Experiment gives Bi2Te3 (R-3m) a bulk modulus of 28.1 GPa (powder, equation-of-state fit below 3.2 GPa). When rhombohedral bismuth telluride (space group R-3m) is calculated with PBE, Reuss's bound, as under hydrostatic pressure, the bulk elastic modulus is 9 GPa.
In the lab, MnFe2O4 (Fd-3m) shows a bulk modulus of 185 GPa (spinel). When spinel manganese ferrite (space group Fd-3m) is calculated with RPBE, the bulk elastic modulus is 139 GPa.
When MgAl2O4 (Fd-3m) is measured, the bulk modulus is 194 GPa (spinel, K' fixed at 4, high-pressure X-ray diffraction). When normal spinel magnesium aluminate is calculated with MS2, the bulk elastic modulus is 200 GPa.
When KAl3(SO4)2(OH)6 (space group R-3m) is calculated with vdW-DF-cx, the bulk elastic modulus is 62 GPa.